| formula | space group | system | functional | remark | result | observed |
|---|---|---|---|---|---|---|
| Tl2BrF | R-3m | - | hybrid DFT (HSE06) | - | calculated electronic band gap 2.04 eV | - |
| Sr2InN | Pmma | (100) surface | r2SCAN+rVV10 | - | surface energy 0.62 J m-2 | - |
| Tl2ZrB6O12 | R-3 | - | r2SCAN+rVV10 | - | ΔHf -2.55 eV atom⁻¹ | - |
| CePH | P63/mmc | - | r2SCAN+rVV10 | - | ΔHf -1.13 eV atom⁻¹ | - |
| Si: silicon with 2 Cu and 1 Si added, structure 59c850 | - | - | DFT (r2SCAN) | - | energy relative to the initial configuration -1.45 eV | - |
| BiHfF7 | P21 | - | DFT (r2SCAN) | - | ΔHf -3.40 eV atom⁻¹ | - |
| LiBO2 | I-42d | - | hybrid DFT (HSE06) | - | calculated smallest direct band-gap energy Eg,dir 9.26 eV | LiBO2 (P21/c): optical gap 7.56 eV (vacuum-UV transmission cutoff) |
| ⅓ As + ⅓ OH + ⅓ Sb on Si(111) at +1.4% strain | - | - | DFT (PBEsol) | counted from the hydrogen-terminated face | change in surface stress (Δf) 0.296 N/m | - |